Compound; Space group; Case; Theory; Remark; Result; expt.
junction between AlAs0.9375P0.0625 and In0.0625Al0.9375As on AlAs0.8125P0.1875(001); -; -; HSE06 + spin-orbit coupling; -; "conduction band offset (second layer relative to the first layer) 0.0413 eV; valence band offset (first layer relative to the second layer) -0.103 eV; theoretical band gap E_g of the first layer 1.95 eV; theoretical band gap E_g of the second layer 1.89 eV"; -
RuO2(110)–monolayer Sb2Te3 interface; -; -; r2SCAN+rVV10 with HSE06 band edges; "the sheet didn't stay whole; this method failed a lab check: a barrier's change between two contacts, against spectra"; "n-type Schottky barrier height 0.282 eV; p-type Schottky barrier height 0.452 eV"; -
lanthanum monosilicide; #63; -; DFT-r2SCAN; -; average volume per atom 26 A^3/atom; LaSi (Pnma): volume 25.16 Å³/atom (diffraction)
film of hexagonal MoS2(0001) on monoclinic AlWO4(20-1); -; -; r2SCAN+rVV10 with HSE06 band edges; -; "valence band offset (film relative to the substrate) 1.68 eV; conduction band offset (film relative to the substrate) 0.792 eV"; -
cubic NaI(100) deposited on cubic SrSe(100); -; -; r2SCAN+rVV10; -; "work per unit area to separate the interface into two free surfaces 0.617 J/m2; shortest distance across the interface 3.00 angstrom; interface dipole potential 0.349 eV"; -
junction between In0.6875Al0.3125As and GaAs0.25Sb0.75 on AlP0.1875Sb0.8125(110); -; -; HSE06 + spin-orbit coupling; -; "conduction band offset (second layer relative to the first layer) 0.315 eV; valence band offset (first layer relative to the second layer) -0.647 eV; theoretical band gap E_g of the first layer 0.793 eV; theoretical band gap E_g of the second layer 0.460 eV"; -
Cu4PdCa; #65; partner: sapphire(0001); DFT-r2SCAN; -; r2SCAN-calculated adhesion work of the interface with (0001) sapphire 1.57 J/m2; -
CuPd(110)/rutile-structured SiO2(100); -; -; r2SCAN+rVV10; -; film–substrate separation 2.85 angstrom; -
F-43m CdTe(111)B on Fm-3m Li2O(111); -; -; r2SCAN+rVV10 with HSE06 band edges; -; "valence band offset (film relative to the substrate) 0.644 eV; conduction band offset (film relative to the substrate) -4.73 eV"; -
cubic Ta(110) deposited on cubic InSb(110); -; -; r2SCAN+rVV10; this method failed a lab check: work of separation; work per unit area to separate the interface into two free surfaces 2.37 J/m2; -
film of tetragonal YVO4(110) on hexagonal AlN(10-10); -; -; r2SCAN+rVV10 with HSE06 band edges; -; "valence band offset (film relative to the substrate) -2.39 eV; conduction band offset (film relative to the substrate) -3.58 eV"; -
film of tetragonal InGaAs2(100) [zincblende (110)] on SiC(100) [F-43m]; -; -; r2SCAN+rVV10 with HSE06 band edges; -; "valence band offset (film relative to the substrate) 1.03 eV; conduction band offset (film relative to the substrate) -0.633 eV"; -